Q: What does DFT-HSE06 give for a neutral As vacancy (site 1 of 2) in Al6SbAs5 (P31m) (36-atom cell) (remark: doubtful)?
A: The calculated max. energy gap near E<sub>F</sub> is 0.601 eV and the net spin magnetization integrated over the cell is 1 μB.

Task: estimate the DFT-HSE06 result for a neutral Sc vacancy in Sc3AlIn2N6 (P31m) (36-atom cell) (remark: doubtful).
Answer: calculated max. energy gap near E<sub>F</sub> 0.659 eV

Task: estimate the HSE06@PBE result for a neutral Ge vacancy (site 2 of 2) in HfZrGe2O8 (C2) (24-atom cell).
Answer: calculated max. energy gap near E<sub>F</sub> 3.185 eV, calculated gap between the highest occupied and lowest unoccupied levels 2.207 eV, net spin magnetization integrated over the cell 4 μB and maximum local spin moment 0.453 μB

Q: What does PBE+D3 give for a 2D slab of BiSbSe<sub>2</sub>Te?
A: The calculated max. energy gap near E<sub>F</sub> is 0.905 eV and the calculated gap between the highest occupied and lowest unoccupied levels is 0.905 eV.

Task: estimate the PBE+D3(BJ) result for Ca substituting for Sc (Ca<sub>Sc</sub>) in ScAgP<sub>2</sub>S<sub>6</sub> (P-31c) (1 in 4).
Answer: calculated max. energy gap near E<sub>F</sub> 1.528 eV and calculated gap between the highest occupied and lowest unoccupied levels 0.000 eV

Q: What does DFT-r2SCAN give for La substituting for Zr (La<sub>Zr</sub>) in anatase-type zirconium dioxide (1 in 18)?
A: The calculated max. energy gap near E<sub>F</sub> is 4.132 eV and the calculated gap between the highest occupied and lowest unoccupied levels is 0.000 eV.
In the lab, ZrO2 (phase not stated) shows a band gap of 5.8 eV (gate oxide).

Q: What does PBE+D3(BJ) give for a neutral Ge antisite on the Si site (Ge<sub>Si</sub>) (site 2 of 2) in GeSi<sub>2</sub>N<sub>4</sub> (Cc) (28-atom cell)?
A: The calculated max. energy gap near E<sub>F</sub> is 3.216 eV and the calculated gap between the highest occupied and lowest unoccupied levels is 3.216 eV.

Q: What does DFT-r2SCAN give for Ta<sub>2</sub>O<sub>5</sub> (tantala) (Pmmn)?
A: The calculated max. energy gap near E<sub>F</sub> is 2.727 eV and the calculated gap between the highest occupied and lowest unoccupied levels is 2.727 eV.
In the lab, Ta2O5 (phase not stated) shows a band gap of 4.2 eV (300 K).

Task: estimate the DFT-PBEsol result for Sn substituting for Al (Sn<sub>Al</sub>) (site 3 of 3) in ordered In<sub>0.5</sub>Al<sub>1.5</sub>O<sub>3</sub> (R3) (1 in 12).
Answer: calculated max. energy gap near E<sub>F</sub> 3.090 eV and calculated gap between the highest occupied and lowest unoccupied levels 0.000 eV

Q: What does HSEsol give for ordered Na<sub>0.5</sub>Li<sub>0.5</sub>CrO<sub>2</sub> (P-1)?
A: The calculated max. energy gap near E<sub>F</sub> is 4.442 eV, the calculated gap between the highest occupied and lowest unoccupied levels is 4.442 eV and the maximum local spin moment is 2.455 μB.

Q: What does r2SCAN+D3(BJ) give for a neutral Sb vacancy (site 2 of 2) in Bi2Sb2Se3Te3 (Cm) (30-atom cell)?
A: The calculated max. energy gap near E<sub>F</sub> is 0.643 eV and the calculated gap between the highest occupied and lowest unoccupied levels is 0.000 eV.

Q: What does HSE06@PBE give for Na<sub>6</sub>SbBi (P-6m2)?
A: The calculated max. energy gap near E<sub>F</sub> is 0.603 eV and the calculated gap between the highest occupied and lowest unoccupied levels is 0.603 eV.

Q: What does DFT-PBE give for As substituting for S (As<sub>S</sub>) in ordered CdTe<sub>0.5</sub>S<sub>0.5</sub> (P-4m2) (1 in 8)?
A: The calculated max. energy gap near E<sub>F</sub> is 0.286 eV and the calculated gap between the highest occupied and lowest unoccupied levels is 0.000 eV.

Q: What does DFT-PBEsol give for C substituting for N (C<sub>N</sub>) (site 4 of 4) in ordered Sc<sub>0.25</sub>In<sub>0.25</sub>Ga<sub>0.5</sub>N (Pm) (1 in 16)?
A: The calculated max. energy gap near E<sub>F</sub> is 0.914 eV and the calculated gap between the highest occupied and lowest unoccupied levels is 0.330 eV.

Task: estimate the DFT-PBE result for a neutral Ga vacancy (V<sub>Ga</sub>) in CuAu-ordered Ga<sub>0.5</sub>Al<sub>0.5</sub>N (P-4m2) (32-atom cell).
Answer: calculated max. energy gap near E<sub>F</sub> 1.912 eV and calculated gap between the highest occupied and lowest unoccupied levels 0.420 eV

Task: estimate the HSE06@PBE result for Ga4AlPAs4 (Cm).
Answer: calculated max. energy gap near E<sub>F</sub> 1.649 eV and calculated gap between the highest occupied and lowest unoccupied levels 1.649 eV

Task: estimate the HSE06@PBE result for a 2D slab of GaS (gallium(II) sulfide).
Answer: calculated max. energy gap near E<sub>F</sub> 3.320 eV and calculated gap between the highest occupied and lowest unoccupied levels 3.320 eV

Task: estimate the DFT-PBE result for CdHfAs<sub>2</sub>O<sub>8</sub> (I-4m2).
Answer: calculated max. energy gap near E<sub>F</sub> 2.781 eV and calculated gap between the highest occupied and lowest unoccupied levels 2.781 eV

Task: estimate the HSE06@PBE result for Au substituting for Cd (Au<sub>Cd</sub>) in hexagonal cesium cadmium bromide (1 in 6).
Answer: calculated max. energy gap near E<sub>F</sub> 1.652 eV, calculated gap between the highest occupied and lowest unoccupied levels 1.335 eV, net spin magnetization integrated over the cell 1 μB and maximum local spin moment 0.355 μB
Experimentally, undoped CsCdBr3 (P63/mmc) has an optical gap of 4.1 eV (experimental value quoted from earlier work).

Q: What does DFT-HSE06 give for a 2D slab of BiSbTe<sub>3</sub>?
A: The calculated max. energy gap near E<sub>F</sub> is 1.211 eV and the calculated gap between the highest occupied and lowest unoccupied levels is 1.211 eV.

Q: What does DFT-PBEsol give for ordered KCl<sub>0.5</sub>Br<sub>0.5</sub> (R-3m)?
A: The calculated max. energy gap near E<sub>F</sub> is 4.497 eV and the calculated gap between the highest occupied and lowest unoccupied levels is 4.497 eV.

Task: estimate the DFT-PBE result for Ca<sub>3</sub>PCl<sub>3</sub> perovskite.
Answer: calculated max. energy gap near E<sub>F</sub> 1.846 eV and calculated gap between the highest occupied and lowest unoccupied levels 1.846 eV

Task: estimate the DFT-HSE06 result for S at the N position (S_N) (site 5 of 6) in monoclinic Al4GaInN6 (Cm) (with 8.33% sulfur) (remark: doubtful: the moment doesn't fit the electron count, so bands are partly filled on this k-mesh).
Answer: calculated max. energy gap near E<sub>F</sub> 2.106 eV, calculated gap between the highest occupied and lowest unoccupied levels 0.000 eV, net spin magnetization integrated over the cell 0.748 μB and maximum local spin moment 0.099 μB

Q: What does DFT-HSE06 give for ordered In<sub>0.8</sub>Ga<sub>0.2</sub>P<sub>0.6</sub>As<sub>0.4</sub> (Cm)?
A: The calculated max. energy gap near E<sub>F</sub> is 0.956 eV and the calculated gap between the highest occupied and lowest unoccupied levels is 0.956 eV.